DFT results

With PET-OMat-S (machine-learned potential), we obtain for Ga2GeLaZn (No. 107) a V/N of 21 A^3/atom.
With r2SCAN, we obtain for AgInSSe (No. 156) (3:3 superlattice) a V/N of 21 A^3/atom.
Calculations on Cd2SSe (No. 156) (1:1 superlattice) with r2SCAN yield a V/N of 27 A^3/atom.
With PBEsol, we obtain for Bi2CoY (No. 129) a V/N of 23 A^3/atom.
Measurements on CuSe2Tl (I-42d) find a volume of 24.81 Å³/atom (diffraction). Calculations on CuSe2Tl (No. 122) with r2SCAN yield a V/N of 26 A^3/atom.
With r2SCAN, we obtain for Ge4PoSTe2 (No. 42) a V/N of 27 A^3/atom.
Calculations on AlGaSSeTe (No. 7) (2:2 superlattice) with PET-OMAD-S (machine-learned potential) yield a V/N of 28 A^3/atom.
Calculations on Ba2CuAgSb2 (P-6m2) (1 + 1 superlattice) with HSE06 yield a V/N of 31 A^3/atom.